When LiNiBr4 (I-4, #82) is calculated with HSE06 (remark: not the ground state), the atomic volume is 33.4 Å^3/atom.

When SnSiO4 (Pnc2) is calculated with rMS-RPBEl, the calculated E_gap is 2.63 eV.

When CsKPdGe2 (P-6m2, #187) is calculated with rev-vdW-DF2 (remark: without LO-TO splitting), the highest phonon wavenumber at q = 0 (without LO–TO splitting) is 358 cm-1.

We ran LDA on TaAsO5 (P4/nmm, #129) and found that its calculated smallest direct gap is 4.082 eV.

When Ni2PdS4 (Cmmm, #65) (at 3 GPa) is calculated with HSE06, the frequency of the lowest Γ-point optical mode (negative values denote imaginary frequencies) is -201.8 cm-1.

When Ti8Mo2NiPt (I4/mmm, #139) ((100) biaxial strain, ε = +1.5%) is calculated with HSE06, the atomic volume is 15.7 Å^3/atom.

When Nb2TiSnS8 (P-1) is calculated with r²SCAN+D3(BJ), the unit-cell parameter a is 6.732 Å, the cell length b is 6.762 Å, the lattice parameter c is 7.027 Å, the density ρ is 4.064 g cm⁻³, the average distance from each atom to its closest neighbor is 2.465 Å and the mean Nb–neighbor distance (6 nearest neighbors) is 2.476 Å.

We ran PBEsol on MgPd2Cu (Fm-3m) and found that its formation enthalpy is -0.46 eV/atom.

When Cd2ZnS3 (Cmc21, #36) is calculated with r2SCAN (remark: without LO-TO splitting), the highest phonon wavenumber at q = 0 (without LO–TO splitting) is 320 cm-1.

When ZrRuFeSn (F-43m, #216) is calculated with r²SCAN+rVV10, the formation enthalpy is -0.35 eV/atom.

When HfO2 (Pca21) is calculated with r2SCAN, the frequency of the lowest Γ-point optical mode (negative values denote imaginary frequencies) is 124.5 cm-1, the direction-averaged lattice contribution to the thermal conductivity at 300 K is 11.26 W/m·K and the direction-averaged lattice contribution to the thermal conductivity at 300 K with every element isotopically pure is 11.29 W/m·K. In the lab, HfO2 (phase not stated) shows a thermal conductivity of 1.1 W/(m K) (298 K).

We ran HSE12 on antiperovskite Sr3SnO (Pm-3m, #221) (+0.8% [001] uniaxial strain) and found that its atomic volume is 27.3 Å^3/atom.

We ran r2SCAN on ZrCoAs (F-43m) and found that its formation enthalpy is -0.92 eV/atom.

When LiIrS2 (R-3m, #166) is calculated with HSE06, the calculated smallest direct gap is 2.287 eV.

We ran PBEsol on SrO (P63/mmc, #194) (starting from the wurtzite structure) (remark: without LO-TO splitting) and found that its highest phonon wavenumber at q = 0 (without LO–TO splitting) is 317 cm-1. In the lab, SrO (Fm-3m) shows a highest zone-centre phonon of 224.2 cm⁻¹ (TO mode).

When BaGeF6 (Fm-3m, #225) is calculated with PET-MAD-S 1.6 (machine-learned potential), the frequency of the lowest Γ-point optical mode (negative values denote imaginary frequencies) is -33.85 cm-1.

When La2Ba2S3OCl2 (Pm, #6) is calculated with PBEsol, the frequency of the lowest Γ-point optical mode (negative values denote imaginary frequencies) is -83.40 cm-1, the mean high-frequency relative permittivity is 4.143 and the direction-averaged n(0) is 2.035.

We ran PET-OMat-S (machine-learned potential) on LaSc4 (I4/mmm) and found that its Hill shear modulus is 20.71 GPa, its VRH Young's modulus is 53.37 GPa, its highest zone-center phonon frequency of the computed cell is 187.0 cm-1, its isotropic Poisson ratio (VRH) is 0.289, its polycrystalline P-wave velocity is 4.219 km s⁻¹ and its polycrystalline shear wave velocity is 2.300 km s⁻¹.

We ran SevenNet-l3i5 (machine-learned potential) on CrMo2Ir6Zn3 (Cmmm, #65) and found that its formation enthalpy is -0.31 eV/atom.

We ran r2SCAN on ordered Hg0.8Zn0.2S0.4Te0.6 (R3m, #160) (at the lattice parameters of Cd4ZnS2Te3) (remark: without LO-TO splitting) and found that its highest phonon wavenumber at q = 0 (without LO–TO splitting) is 270 cm-1.

When ordered SrGa0.5Al3.5 (P-4m2, #115) is calculated with mBEEF, the formation enthalpy is -0.31 eV/atom.

When Al2H5F (C2, #5) is calculated with HSE06, the calculated E_gap is 4.27 eV.

When NbMnIrNi (Pmmm, #47) is calculated with r2SCAN, the net spin moment is 0.69 μB/atom.

When TaRuRhCu (Pmmm) is calculated with AM05, the atomic volume is 13.8 Å^3/atom.

When TaNi5 (Cmmm, #65) is calculated with PET-OMat-S (machine-learned potential), the atomic volume is 11.8 Å^3/atom.

We ran OFR2 on SrHg2Sn2 (I4/mmm, #139) and found that its formation enthalpy is -0.33 eV/atom.

We ran LC-ωPBE on SnSi2Ge3 (I-4m2, #119) (-2% [001] uniaxial strain) and found that its calculated smallest direct gap is 4.907 eV.

When Zn5Cu4 (I4/mmm) (at 12 GPa) is calculated with r2SCAN, the unit-cell parameter a is 7.861 Å, the lattice parameter c is 3.402 Å, the density ρ is 9.179 g cm⁻³, the average distance from each atom to its closest neighbor is 2.499 Å, the shortest Cu–neighbor distance in the first coordination shell is 2.496 Å and the largest Cu–ligand distance in the first coordination shell is 2.624 Å.

When ordered RbAuSe0.25S0.75 (Imm2, #44) is calculated with PBEsol, the formation enthalpy is -0.72 eV/atom.

When CoBiTe (Pmn21, #31) is calculated with r2SCAN, the unit-cell parameter a is 3.912 Å, the cell length b is 5.382 Å, the lattice parameter c is 6.350 Å, the density ρ is 9.826 g cm⁻³ and the average distance from each atom to its closest neighbor is 2.566 Å.

We ran mBEEF on YScGe2O7 (C2, #5) ((001) biaxial strain, ε = -0.8%) and found that its calculated E_gap is 5.02 eV.

When HgZn2Se3 (C2, #5) is calculated with r²SCANh, the calculated smallest direct gap is 1.852 eV.